Computed values

BaAgCl6 in R-3m
functional: r²SCAN
ρ: 3.645 g/cm³
mean nearest-neighbour distance: 2.543 Å
length of lattice vector a: 9.567 Å
unit-cell parameter c: 7.895 Å
avg. 1NN shell distance (Cl site): 2.455 Å

Au2InSn in Cm
functional: r²SCAN
ρ: 11.27 g/cm³
mean nearest-neighbour distance: 2.816 Å
length of lattice vector a: 13.62 Å
cell parameter along the b axis: 8.055 Å
unit-cell parameter c: 7.955 Å
interaxial angle β in the conventional cell: 122.0 deg

HZO in Cmmm, No. 65
functional: GGA-PBEsol
ρ: 7.368 g/cm³
mean nearest-neighbour distance: 2.080 Å
length of lattice vector a: 6.827 Å
cell parameter along the b axis: 6.842 Å
unit-cell parameter c: 3.220 Å
d<sub>min</sub>(Zr–any atom): 2.094 Å

molybdenum diphosphide in P6/mmm, No. 191
functional: r²SCAN
ρ: 6.321 g/cm³
mean nearest-neighbour distance: 2.482 Å
length of lattice vector a: 4.061 Å
unit-cell parameter c: 2.904 Å
average distance from the P site to its 3 nearest neighbors: 2.345 Å

SrLi<sub>2</sub>Hg<sub>2</sub>P<sub>2</sub> in R-3m, No. 166
functional: r²SCAN
ρ: 6.386 g/cm³
mean nearest-neighbour distance: 2.690 Å
length of lattice vector a: 4.304 Å
unit-cell parameter c: 27.45 Å
average distance from the Hg site to its 11 nearest neighbors: 3.097 Å

alpha-cristobalite aluminum orthophosphate
functional: r²SCAN
ρ: 2.292 g/cm³
mean nearest-neighbour distance: 1.559 Å
length of lattice vector a: 7.101 Å
cell parameter along the b axis: 7.112 Å
unit-cell parameter c: 6.998 Å
d<sub>min</sub>(Al–any atom): 1.736 Å
expt.: density 2.28 g/cm³ (orthorhombic (pseudotetragonal), calculated from X-ray cell), a = 7.103, b = 7.096, c = 7.011 Å (orthorhombic alpha-cristobalite type, C2221 setting, powder XRD, on the paper's own axes)

Ag<sub>2</sub>LiRbTe<sub>2</sub> in P-3m1, No. 164
functional: HSE
ρ: 5.503 g/cm³
mean nearest-neighbour distance: 2.999 Å
length of lattice vector a: 4.734 Å
unit-cell parameter c: 8.757 Å
average distance from the Li site to its 12 nearest neighbors: 3.142 Å

PtSeBr in C2/m
functional: r2SCAN+rVV10
ρ: 7.818 g/cm³
mean nearest-neighbour distance: 2.428 Å
length of lattice vector a: 13.15 Å
cell parameter along the b axis: 3.563 Å
unit-cell parameter c: 7.669 Å
interaxial angle β in the conventional cell: 123.2 deg

BaRhPb3 in I4mm
functional: r²SCAN
ρ: 9.783 g/cm³
mean nearest-neighbour distance: 2.882 Å
length of lattice vector a: 5.071 Å
unit-cell parameter c: 11.38 Å
average distance from the Rh site to its 5 nearest neighbors: 2.714 Å

europium hexaboride in Pm-3m, No. 221
functional: GGA-PBEsol
ρ: 5.127 g/cm³
mean nearest-neighbour distance: 1.852 Å
length of lattice vector a: 4.126 Å
average distance from the Eu site to its 24 nearest neighbors: 3.032 Å
expt.: density 4.91 g/cm³ (300 K, pycnometric), a = 4.19 Å (CaB6 type, neutron powder diffraction)

VCo<sub>6</sub>Si<sub>4</sub> in P-6m2, No. 187
functional: GGA-PBEsol
ρ: 6.940 g/cm³
mean nearest-neighbour distance: 2.262 Å
length of lattice vector a: 6.451 Å
unit-cell parameter c: 3.432 Å
average distance from the V site to its 12 nearest neighbors: 2.784 Å

SnZn<sub>2</sub>K<sub>2</sub>Rb<sub>2</sub>Si in Amm2, No. 38
functional: r²SCAN
ρ: 3.125 g/cm³
mean nearest-neighbour distance: 3.006 Å
length of lattice vector a: 6.428 Å
cell parameter along the b axis: 10.92 Å
unit-cell parameter c: 7.974 Å
average distance from the Zn site to its 2 nearest neighbors: 2.465 Å